Calculated properties

According to rev-vdW-DF2, Ca₆PtAg in Amm2 (+2.25% strain applied along the [010] axis) has a calculated Eg of 0.00 eV.

According to r2SCAN, Ga₅PAs₂Sb₂ in Imm2 (remark: without LO-TO splitting) has a highest phonon wavenumber at q = 0 (without LO–TO splitting) of 336 cm⁻¹.

According to r2SCAN, Zn₄Si₃GeN₈ in P1 has a volume per atom of 10.5 Å3/atom.

According to PBEsol, SiSn in Cm (under an applied pressure of 3 GPa) has a lowest zone-center optical phonon frequency (negative if imaginary) of 28.66 cm⁻¹.

At the r2SCAN level, magnesium metavanadate in C2/m (-0.8% (001) biaxial strain) (remark: doubtful: this method may have relaxed the cell to another structure than the given one) shows a lattice constant a of 9.677 Å, a unit cell dimension b of 3.416 Å, a lattice parameter c of 7.063 Å, a ρ of 3.187 g cm⁻³, an average nearest-neighbor distance of 1.731 Å and a minimum first-shell coordination distance d_min of O of 1.624 Å. In experiments on MgV2O6 (C2/m), a = 9.279, b = 3.502, c = 6.731 Å (powder, X-ray diffraction, on the paper's own axes).

At the HSE03 level, Sr2AlAsO6 in Fm-3m (+2% uniaxial strain along [111], other dimensions held) shows a calculated smallest direct gap of 2.723 eV.

At the r2SCAN level, K₂LiTlI₄ in P2/m shows a hole eff. mass (directional harmonic avg.) of 1.069 m_e.

At the r2SCAN level, Ti₂NbIr₉ in P3̄m1 shows a mean density of states in a window of roughly ±0.4 eV centred on EF of 0.558 states/eV per atom, a Voigt–Reuss–Hill shear modulus of 200.3 GPa, an E_Hill of 499.4 GPa, a highest Γ-point phonon frequency of the simulation cell of 258.1 cm⁻¹, a mixing energy relative to TiIr₃ and NbIr₃ in the Pm3̄m structure of -10.94 meV/atom and a νH of 0.246.

According to SCAN+rVV10, Ga₃B₂P₃Sb₂ in R3m (+0.5% (0001) biaxial strain) has a mean density of states in a window of roughly ±0.2 eV centred on EF of 0.104 states/eV per atom.

According to HSE06, Mo₂Ni in I4/mcm (cell parameters taken from Ta₂Ni) has a lowest zone-center optical phonon frequency (negative if imaginary) of 97.71 cm⁻¹.

At the WC level, Mg₂CdSe₂Te in Cmc2₁ (-2% strain applied along the [100] axis) shows a strain energy per atom of 1.412 meV/atom and a longitudinal stress in uniaxial tension (+) or compression (−) of -0.781 GPa.

At the PBEsol level, LaLuV₂O₈ in I4̄m2 shows a volume per atom of 13.8 Å3/atom.

According to LDA, MgLaAuGa in F4̄3m has an avg. Fermi velocity vF of 6.621 10⁵ m/s.

At the PET-OMAD-S (machine-learned potential) level, Hf₂Pt₂Se₇Te in Pm (remark: doubtful: it includes the strain energy of another functional's geometry) shows a formation energy of -0.76 eV per atom.

According to r2SCAN, CdIn₃Ga₈ in P4̄m2 has a volume per atom of 20.8 Å3/atom.

According to DD-r²SCANH, I-copper tungsten sulfide has a calculated Eg of 2.61 eV. When it is measured, the optical gap is 2.1 eV (roughly, at an unstated temperature, by diffuse reflectance, on a powder).

According to r2SCAN, In₂GaAl₃Sb₆ in P4̄m2 has a calculated Eg of 0.84 eV.

According to HISS, Ag₄SrSb₂ in R3̄m (cell parameters taken from Ag₄SrAs₂) has a mean density of states in a window of roughly ±0.2 eV centred on EF of 0.119 states/eV per atom.

At the LDA level, SrIr5 in P6/mmm shows a volume per atom of 17.3 Å3/atom.

According to PBEsol, Ba3SeTe2 in Immm has a volume per atom of 39.5 Å3/atom.

At the SevenNet-0 (machine-learned potential) level, PbCd5Se6 in R3 shows an elastic constant C44 of 8.27 GPa, a νH of 0.396, a longitudinal wave velocity of the polycrystalline aggregate of 3.033 km/s, a polycrystalline transverse sound velocity of 1.258 km/s and a Debye temperature from elastic wave velocities of 134.3 K.

According to DSH, GeSnO₃ in R3̄c has a calculated Eg of 3.84 eV.

According to PBEsol, MoPt2-type VPt2 in Immm has a lowest zone-center optical phonon frequency (negative if imaginary) of 109.9 cm⁻¹.

At the HSE06 level, Na₂LaBiSe₄ in P2/m shows a volume per atom of 27.8 Å3/atom.

At the HSE12s level, MgYIr2In2 in P-3m1 shows a volume per atom of 19.7 Å3/atom.

According to PBEsol, MgZn₂SSe₂ in I4̄m2 (+3% (100) biaxial strain, out-of-plane dimension fixed) has a strain energy per atom of 16.76 meV/atom and an average in-plane stress (σxx + σyy)/2 (tensile > 0) of 3.884 GPa.

According to PBEsol, Al6As5N in P31m (remark: doubtful) has a static relative permittivity of 12.7.

According to r2SCAN, Rb₂CaThS₄ in P2/m has a hole eff. mass (directional harmonic avg.) of 1.253 m_e.

At the r2SCAN level, VTi₂SiC₄ in P3m1 (-1% strain applied along the [112̄0] axis) shows a volume per atom of 11.9 Å3/atom.

According to r2SCAN, Y2ScInN4 in Pmm2 (-3.6% uniaxial strain along [001]) has a lattice constant a of 3.376 Å, a unit cell dimension b of 4.846 Å, a lattice parameter c of 6.414 Å, a ρ of 6.229 g cm⁻³, an average nearest-neighbor distance of 2.301 Å and a minimum first-shell coordination distance d_min of Y of 2.322 Å.

At the LDA level, ZrSn₃Te₈ in P2/m shows a formation energy of -0.26 eV per atom.

According to LAK, TiSi₂C₃ in P3m1 (remark: doubtful: it includes the strain energy of another functional's geometry) has a formation energy of -0.20 eV per atom.